According to r²SCAN+rVV10, Pd1 S1 Se1 (#29) has a cell parameter a of 7.679 angstrom, a unit cell dimension b of 5.730 angstrom and a c-axis length of 5.623 angstrom.
At the PBEsol level, Sn incorporated on the B sublattice in calcite-type GaBO$_3$ (1 of 8 replaced) shows a cell parameter a of 4.696 angstrom, a c-axis length of 14.41 angstrom, a ⟨d⟩ from the doped site to its 3 NNs of 1.956 angstrom and a ΔV$_{atom}$/V$_{atom}$ of 6.468 %.
At the PBE+D3(BJ) level, Bi incorporated on the Se sublattice in beta-InSe (#194) (1 of 16 replaced) shows a cell parameter a of 4.034 angstrom and a ΔV$_{atom}$/V$_{atom}$ of 1.514 %.
According to PBEsol, I1 Na1 (#139) (with -1.2% equibiaxial strain applied parallel to (001)) has a cell parameter a of 4.466 angstrom and a c-axis length of 6.436 angstrom.
According to r2SCAN, vanadium incorporated on the Si sublattice in Ge2 N4 Si1 (#122) (1 of 4 replaced) has a cell parameter a of 6.754 angstrom, a c-axis length of 6.704 angstrom, a ⟨d⟩ from the doped site to its 4 NNs of 1.864 angstrom and a ΔV$_{atom}$/V$_{atom}$ of 2.234 %.
According to PBEsol, Ta substituting for Zr in HfZr2N3 (P-3m1) (25% Ta) has a cell parameter a of 3.183 angstrom, a c-axis length of 7.802 angstrom, a ⟨d⟩ from the doped site to its 6 NNs of 2.207 angstrom and a ΔV$_{atom}$/V$_{atom}$ of -2.067 %.
At the PBEsol level, Ag1 Co1 (#187) shows a cell parameter a of 2.672 angstrom, a c-axis length of 4.466 angstrom, a D$_{calc}$ of 10.03 g/cc, a mean NN distance of 2.672 angstrom and a shortest nearest-neighbor distance of 2.672 angstrom.
At the PBEsol level, Al2 Ga2 N5 Y1 (#8) shows a cell parameter a of 5.276 angstrom, a unit cell dimension b of 3.047 angstrom, a c-axis length of 12.47 angstrom, a D$_{calc}$ of 5.896 g/cc, a mean NN distance of 2.120 angstrom and a mean bond length at the Y site for 6-fold coordination of 2.299 angstrom.
At the r2SCAN level, P incorporated on the Ge sublattice in wurtzite Si$_{0.5}$Ge$_{0.5}$ (1 of 24 replaced) shows a cell parameter a of 3.908 angstrom, a c-axis length of 6.400 angstrom, a ⟨d⟩ from the doped site to its 4 NNs of 2.348 angstrom and a ΔV$_{atom}$/V$_{atom}$ of -0.516 %.
According to PBEsol, ordered In$_{0.4}$Ga$_{0.4}$Al$_{0.2}$As (#8) has a cell parameter a of 7.142 angstrom, a unit cell dimension b of 4.126 angstrom and a c-axis length of 17.06 angstrom.
According to r2SCAN, ordered Ta$_{0.75}$Nb$_{0.25}$NO (#8) has a cell parameter a of 13.07 angstrom, a unit cell dimension b of 3.862 angstrom, a c-axis length of 6.740 angstrom and a β (conventional cell) of 107.7 degrees.
At the PBE level, Cd3 S1 Se2 (#164) shows a cell parameter a of 3.991 angstrom and a c-axis length of 9.796 angstrom.
According to PBEsol, Fe incorporated on the Ru sublattice in Heusler TiAlRu$_2$ (1 of 16 replaced) has a cell parameter a of 6.015 angstrom, a ⟨d⟩ from the doped site to its 8 NNs of 2.607 angstrom and a ΔV$_{atom}$/V$_{atom}$ of -0.475 %.
At the PBE level, LiSi2N3 (Cmc21) shows a cell parameter a of 9.267 angstrom, a unit cell dimension b of 5.324 angstrom, a c-axis length of 4.812 angstrom, a D$_{calc}$ of 2.941 g/cc, a mean NN distance of 1.780 angstrom and a shortest nearest-neighbor distance of 1.691 angstrom. When LiSi2N3 (Cmc21) is measured, a = 9.213, b = 5.298, c = 4.78 Å (293 K, powder XRD, on the paper's own axes).
According to PBEsol, Al substituting for Ge in GeSi3 (Amm2) (under +0.75% of biaxial strain in the (11-20) plane, 1 in 8) has a cell parameter a of 12.88 angstrom, a unit cell dimension b of 3.855 angstrom, a c-axis length of 6.756 angstrom, a ⟨d⟩ from the doped site to its 4 NNs of 2.428 angstrom and a ΔV$_{atom}$/V$_{atom}$ of -0.132 %.
According to r2SCAN, Cd incorporated on the Au sublattice in Au1 Sn1 Y1 (#186) (16.7% Cd doping) has a cell parameter a of 4.712 angstrom, a c-axis length of 7.426 angstrom, a ⟨d⟩ from the doped site to its 7 NNs of 3.000 angstrom and a ΔV$_{atom}$/V$_{atom}$ of 1.038 %.
According to PBE, La2 Lu2 O9 Y2 (#156) has a cell parameter a of 3.743 angstrom and a c-axis length of 17.88 angstrom.
According to PBEsol, Ti2WMoSi4 (Pmm2) has a cell parameter a of 3.049 angstrom, a unit cell dimension b of 8.008 angstrom and a c-axis length of 4.691 angstrom.
According to PBEsol, Ga incorporated on the Si sublattice (site 2 of 4) in ordered Si$_{1.5}$Ge$_{0.5}$C (#25) (1 of 12 replaced) has a cell parameter a of 3.128 angstrom, a unit cell dimension b of 10.53 angstrom, a c-axis length of 4.832 angstrom, a ⟨d⟩ from the doped site to its 2 NNs of 2.144 angstrom and a ΔV$_{atom}$/V$_{atom}$ of 1.159 %.
According to r2SCAN, SnGe2SeTe2 (P3m1) has a cell parameter a of 4.194 angstrom and a c-axis length of 11.11 angstrom.
According to PBE, Br6 Ca1 Pd1 (#148) has a cell parameter a of 6.700 angstrom and a c-axis length of 18.56 angstrom.
At the PBEsol level, Co2 Mn1 (#164) shows a cell parameter a of 2.414 angstrom, a c-axis length of 5.940 angstrom, a D$_{calc}$ of 9.571 g/cc, a mean NN distance of 2.402 angstrom and a shortest nearest-neighbor distance of 2.402 angstrom.
At the r²SCAN+D3(BJ) level, P incorporated on the S sublattice in ordered GaSe$_{0.5}$S$_{0.5}$ (#187) (12.5% P doping) shows a cell parameter a of 3.687 angstrom, a c-axis length of 15.52 angstrom, a ⟨d⟩ from the doped site to its 3 NNs of 2.311 angstrom and a ΔV$_{atom}$/V$_{atom}$ of -0.530 %.
According to PBE, Pd (Fm-3m) has a cell parameter a of 3.946 angstrom. Experiment gives Pd (Fm-3m) a = 3.883 Å (fcc, 293 K).
According to PBEsol, orthorhombic CrB has a cell parameter a of 2.893 angstrom, a unit cell dimension b of 7.773 angstrom, a c-axis length of 2.894 angstrom, a D$_{calc}$ of 6.410 g/cc, a mean NN distance of 1.953 angstrom and a shortest nearest-neighbor distance of 1.767 angstrom. In experiments on it, a = 2.978, b = 7.87, c = 2.935 Å (on the paper's own axes) and the density is 6.1 g/cm³ (orthorhombic, 298 K).
According to PBEsol, cristobalite-type GeO$_2$ (#92) has a cell parameter a of 4.980 angstrom, a c-axis length of 7.188 angstrom, a D$_{calc}$ of 3.898 g/cc, a mean NN distance of 1.754 angstrom and a shortest nearest-neighbor distance of 1.754 angstrom. Measurements on it find a = 4.99, c = 7.06 Å (α-cristobalite type). Measurements on GeO2 (amorphous) find a density of 3600 kg/m³, or 3.6 g/cm³.
At the PBEsol level, F substituting for O (next to 3 Mg and 3 Zn) in Mg2ZnO3 (P-3m1) (under +3% of biaxial strain in the (0001) plane ({111} on the underlying cubic axes), 1 in 12) shows a cell parameter a of 3.086 angstrom, a c-axis length of 7.345 angstrom, a ⟨d⟩ from the doped site to its 6 NNs of 2.264 angstrom and a ΔV$_{atom}$/V$_{atom}$ of 2.104 %.
According to PBEsol, I incorporated on the Br sublattice in Br1 Sb1 Se1 (#62) (1 of 8 replaced) has a cell parameter a of 8.251 angstrom, a unit cell dimension b of 3.992 angstrom, a c-axis length of 10.44 angstrom, a ⟨d⟩ from the doped site to its 2 NNs of 3.129 angstrom and a ΔV$_{atom}$/V$_{atom}$ of 1.184 %.
According to PBE, Cs3 F1 Te1 (#221) has a cell parameter a of 5.916 angstrom, a D$_{calc}$ of 4.372 g/cc, a mean NN distance of 3.203 angstrom and a mean bond length at the Te site for 12-fold coordination of 4.184 angstrom.
According to PBEsol, Sb incorporated on the Pb sublattice (next to 6 S) in Pb3 S2 Se1 (#164) (1 of 12 replaced) has a cell parameter a of 4.240 angstrom, a c-axis length of 10.18 angstrom, a ⟨d⟩ from the doped site to its 6 NNs of 2.826 angstrom and a ΔV$_{atom}$/V$_{atom}$ of -0.727 %.
According to PBE, a two-dimensional (2D) nanosheet of S2 W1 has a cell parameter a of 3.186 angstrom, a mean NN distance of 2.420 angstrom, a vertical distance between the top and bottom atoms of 3.145 angstrom and a mean bond length at the W site for 6-fold coordination of 2.420 angstrom.
At the r2SCAN level, fcc Ag shows a cell parameter a of 4.105 angstrom, a D$_{calc}$ of 10.36 g/cc, a mean NN distance of 2.902 angstrom and a mean bond length at the Ag site for 12-fold coordination of 2.902 angstrom. Experiment gives it a = 4.08 Å (cubic, 300 K) and a density of 10.5 g/cm³ (cubic close-packed).